First-principles data

Task: estimate the r2SCAN result for Fe3Ge in Pm-3m.
Answer: average volume per atom 12.3 Å³/atom
As measured, Fe3Ge (P63/mmc) has a volume of 12.21 Å³/atom (diffraction).

Task: estimate the r2SCAN result for L12 Cu₃Al.
Answer: average volume per atom 12.1 Å³/atom